Calculated properties

r2SCAN gives TbNi₁₂B₆ (R3̄m) a Tb 5d orbital occupancy per atom of 2.0, a normalized first moment of the occupied Tb 5d projected density of states about EF of -3.22 eV, a Ni 3d orbital occupancy per atom of 8.8, a normalized first moment of the occupied Ni 3d projected density of states about EF of -2.53 eV, a B 2p orbital occupancy per atom of 2.7 and a normalized first moment of the occupied B 2p projected density of states about EF of -4.71 eV. r²SCAN+rVV10 gives NaTl3In2Cl6 (C2/m) an effective hole mass 6° away from the [101̄] direction of 0.65 m_e, a mh* (∥ b) of 1.1 m_e and an effective hole mass 9° away from the [101] direction of 2.9 m_e. r²SCAN+U gives Ca₂FePtO₆ (P2₁/c) a bulk modulus K of 172 GPa. r2SCAN predicts that Fe₂MnAl (Immm) has an interband imaginary permittivity ε″ at 3 eV of 15 and an interband imaginary permittivity ε″ at 5 eV of 7.3. r²SCAN+U predicts that Cd₂Fe(PO₄)₂ (P1̄) has an effective mass of electrons of 0.47 m_e. r2SCAN gives Sr₂CaLaPt (P4/mmm) a minimum lanthanum–platinum bond distance d_min of 2.81 Å, a minimum strontium–platinum bond distance d_min of 3.05 Å and a minimum strontium–calcium bond distance d_min of 4.15 Å. HSE06 predicts that SrZnO2 (Pnma) has a calculated band gap of 3.85 eV. In experiments on SrZnO2 (Pnma), the band gap is 3.95 eV (nanostructure, optical absorption edge). r2SCAN gives Sr₆CaSn(BO₃)₆ (R3̄) a pressure coefficient of the band gap dE_g/dP of 66.3 meV/GPa, a calculated hydrostatic deformation potential of the gap (dE_g/dlnV) of -5.13 eV, a calculated change in the smallest direct energy gap per unit volumetric strain of -5.28 eV and a K of 77.3 GPa. r2SCAN gives V₄Co₂N (Fd3̄m) a density of states at the Fermi level of 0.70 per eV per atom. r2SCAN predicts that CaPd2Ga2 (I4/mmm) has a volume-specific absorption cross-section σ_abs/V of a small sphere in H₂O (400–700 nm) of 33 μm²/μm³ and a volume-specific absorption cross-section σ_abs/V of a small sphere in H₂O (700–1350 nm) of 4.2 μm²/μm³. r²SCAN+U predicts that RbMnZrF₇ (Cmcm) has a mean Bader atomic volume of rubidium of 25.8 Å3, a mean Bader atomic volume of manganese of 9.7 Å3, a mean Bader atomic volume of zirconium of 9.5 Å3 and a mean Bader atomic volume of fluorine of 15.0 Å3. r2SCAN predicts that Mg2Pd4Zn3 (C2/m) has an average volume per atom of 14.7 A^3/atom. r2SCAN predicts that AlRhO₃ (P6₃/mmc) has a basal-plane hole effective mass of 10 m_e and a c-axis hole mass mh,c of 5.5 m_e. r2SCAN predicts that Ta₄Ni₅Sn₅ (I4̄) has an energy separation between the two highest valence bands of 0.15 eV. HSE06 predicts that C14H16NiO2P2Se4 (P-1) has a calculated direct band gap of 3.02 eV and a bandgap calculated with spin–orbit coupling (SOC) of 2.89 eV. r2SCAN gives FeCo₄Pt (P6/mmm) a volume magnetization μ0M of 1.75 T and a degree of spin polarisation at the Fermi energy of -60 %. r2SCAN gives YMg₅Ni (Cmcm) an yttrium 4d density of states at the Fermi energy per eV per yttrium atom of 0.97 and a nickel 3d density of states at the Fermi energy per eV per nickel atom of 0.45. HSE06 predicts that Cu₃P₂S₈ (P3̄m1) has a calculated band gap of 1.20 eV. r2SCAN gives HfPdAl (P6̄2c) a minimum palladium–aluminum bond distance d_min of 2.55 Å and a minimum hafnium–palladium bond distance d_min of 2.77 Å. r2SCAN predicts that PaNp₄S₁₀ (I4/m) has a minimum protactinium–sulfur bond distance d_min of 2.78 Å and a minimum neptunium–sulfur bond distance d_min of 2.81 Å. r2SCAN predicts that PtCu₆Ga₂ (C2/c) has a calculated band gap of 0.00 eV. r2SCAN gives KTlSeO₄ (Cmcm) an electron DOS mass mde of 3.0 m_e, an electron effective density of states (Nc) at 300 K of 1.3e+20 per cm³, an energy separation to the next conduction band of 0.00 eV, an effective hole mass of 0.98 m_e, a valence band DOS mass of 2.7 m_e and an effective density of states in the valence band at 300 K of 1.1e+20 per cm³. r2SCAN predicts that NiAs-type iron monoantimonide has a maximum spin moment within an atomic sphere of 2.51 μB and an energy difference E_non-AM − EAM between the most stable non-altermagnetic and altermagnetic orders of -237 meV per magnetic atom. r2SCAN predicts that TlCuAsO₄ (C2/c) has a second-order elastic constant C44 of 7.9 GPa, a second-order elastic constant C55 of 18.5 GPa, a second-order elastic constant C66 of 24.2 GPa, a second-order elastic constant C15 of 6.6 GPa, a second-order elastic constant C25 of -3.9 GPa and a second-order elastic constant C35 of -2.9 GPa.